Calculated properties

- cubic K3Sb (space group Fm-3m), at 3 GPa: DFT (LDA) (remark: without LO-TO splitting) highest zone-center phonon 143 cm-1
- cubic perovskite CsCaCl3, +3% isotropic strain within the (110) plane: DFT (LDA) (remark: without LO-TO splitting) highest zone-center phonon 299 cm-1
- Li2TaNbO6 (space group P4/m): DFT-PBEsol volume 11 Å³/atom
- Sn2GeSiO8 (space group P2/m), -1% isotropic strain within the (001) plane: DFT-HSE06 calculated band gap 3.4 eV
- ZrC (space group Fm-3m), fixed ZrN cell: DFT-PBE Poisson's ratio (Hill average) 0.229, longitudinal speed of sound in a polycrystal 8.833 km/s, transverse speed of sound in a polycrystal 5.236 km/s, elastic Debye temperature 749.8 K [measured: unstrained ZrC (Fm-3m): longitudinal speed of sound = 8.24 km/s (298 K); unstrained ZrC (NaCl type, Fm-3m): Debye temperature = 617 K (298 K, diffraction, X-ray Debye-Waller factors); unstrained ZrC (cubic, Fm-3m): Poisson's ratio = 0.196 (293 K, polycrystal average from single-crystal data)]
- CoSi (space group P63/mmc): SCAN (remark: doubtful: it includes the strain energy of another functional's geometry) formation energy -0.3 eV/atom [measured: CoSi (FeSi type, P213): formation enthalpy = -24 kcal/mol]
- Ba3HfZr2O9 (space group Cmmm): DFT-PBEsol volume 15 Å³/atom
- Nb2W2Se5Te3 (space group Pm): PBE+D3(BJ) density of states within about 0.4 eV of the Fermi level 0.444 states/eV per atom
- GeSi5N8 (space group R-3m), at 12 GPa: DFT-r2SCAN electron effective mass 0.33 m_e
- LuV4P2 (space group P42/mnm): DFT-PBE volume 15 Å³/atom
- TiCo (space group Pm-3m): WC calculated band gap 0.0 eV [measured: band gap = 0 eV (a metal, no gap)]
- GeSSe (space group Cc), uniaxial strain ε = -2% along [001]: DFT-PBEsol calculated band gap 1.8 eV
- AlGeSiO6 (space group P2): DFT (LDA) volume 16 Å³/atom
- Al2CTe (space group R3m): PET-OMat-S (machine-learned potential) elastic constant C44 18.95 GPa
- cotunnite-type BaCl2, -0.75% isotropic strain within the (100) plane: PET-OMat-S (machine-learned potential) volume 31 Å³/atom [measured: unstrained BaCl2 (Pnma): volume = 29.24 Å³/atom (diffraction)]
- B6N5P (space group Cm), +1% biaxial strain in the (010) plane: DFT-PBEsol volume 7 Å³/atom
- HfTiWN3 (space group P3m1): DFT (LDA) density 12.49 g/cm³, mean distance to the nearest neighbour 2.142 Å, lattice constant a 3.042 Å, lattice constant c 7.500 Å, mean distance from the W site to its 6 nearest neighbours 2.156 Å
- W3Ag (space group P2/m), at a pressure of 5 GPa: DFT-PBE density of states within about 0.2 eV of the Fermi level 0.644 states/eV per atom
- CaNi2O4 (space group I41/a), +3.6% isotropic strain within the (001) plane: DFT-PBEsol volume 11 Å³/atom
- VPtTe4 (space group P2/m), +1.2% isotropic strain within the (001) plane: DFT-PBEsol volume 25 Å³/atom
- AlN (space group P-6m2): r2SCAN+rVV10 lowest optical phonon at the zone centre (negative if imaginary) -246.5 cm⁻¹
- WSiC2 (space group P3m1), -2.4% isotropic strain within the (0001) plane: DFT-r2SCAN (remark: doubtful: it includes the strain energy of another functional's geometry) energy relative to the unstrained cell 30.17 meV/atom
- CoWP (space group Pnma), +0.5% isotropic strain within the (001) plane: DFT-PBE lattice constant a 5.815 Å, lattice constant b 3.772 Å, lattice constant c 6.720 Å, density 12.34 g/cm³, mean distance to the nearest neighbour 2.255 Å, shortest distance from P to its first shell of neighbours 2.193 Å
- InAlN2 (space group Cm), +3.6% [010] uniaxial strain, lateral dimensions fixed: DFT-r2SCAN mean distance to the nearest neighbour 1.974 Å, shortest distance from Al to its first shell of neighbours 1.886 Å, longest distance from Al to its first shell of neighbours 2.033 Å
- Ta2WCrP4 (space group P3m1): SevenNet-l3i5 (machine-learned potential) shear modulus (Hill average) 96.68 GPa, Young's modulus (Hill average) 247.6 GPa, elastic constant C11 257.4 GPa, elastic constant C12 118.2 GPa, elastic constant C13 154.2 GPa, elastic constant C33 364.2 GPa
- InNbP2Cl2 (space group P2/m): vdW-DF-C09 formation energy -0.5 eV/atom
- Ta2NbCrN4 (space group P3m1), +3.6% isotropic strain within the (0001) plane: DFT-PBEsol (remark: doubtful) density of states within about 0.2 eV of the Fermi level 0.498 states/eV per atom
- fcc Ti: DFT-PBEsol volume 17 Å³/atom [measured: Ti (P63/mmc): volume = 17.66 Å³/atom (diffraction)]
- MnS2, sheet: DFT-PBE (remark: not the ground state) calculated band gap 0.0 eV
- HfPtS4 (space group P2/m), uniaxial strain ε = -1% along [100]: PBE+D3(BJ) lowest optical phonon at the zone centre (negative if imaginary) -83.73 cm⁻¹
- Rh: DFT-PBEsol bulk modulus 292 GPa [measured: bulk modulus = 251 GPa (powder, 295 K, X-ray diffraction in a diamond anvil cell)]
- HgCuAs (space group P4/nmm), at a pressure of 3 GPa: DFT-PBE volume 18 Å³/atom